DFT results

MACE-MPA-0+D3(BJ) (machine-learned potential) gives Li2BiNbO6 (lithium bismuth niobium oxide) (#146) ((10-10) plane strained biaxially by -2%) a mean atomic volume of 11.0 A^3/atom. As measured, In (I4/mmm) has a volume of 26.14 Å³/atom (diffraction). PBE+D3(BJ) predicts that indium (#166) has a mean atomic volume of 26.3 A^3/atom. GGA-PBEsol predicts that Li3NbO8 (lithium niobium oxide) (#121) has a mean atomic volume of 10.5 A^3/atom. GFN1-xTB (tight binding) gives Ga4Al2P5As (#25) (-1.5% axial strain in the [010] direction) a mean atomic volume of 22.1 A^3/atom. In the lab, Te (P3221) shows a volume of 33.77 Å³/atom (diffraction). r²SCAN gives tellurium-I a mean atomic volume of 35.7 A^3/atom. rev-vdW-DF2 gives TiPtTe4 (titanium platinum telluride) (#10) a mean atomic volume of 26.7 A^3/atom. GGA-PBEsol gives Sr2SeSO2 (#9) ((001) plane strained biaxially by +1%) a mean atomic volume of 21.1 A^3/atom. r2SCAN+D3(BJ) predicts that Al2Ge4O11 (#2) has a mean atomic volume of 13.4 A^3/atom.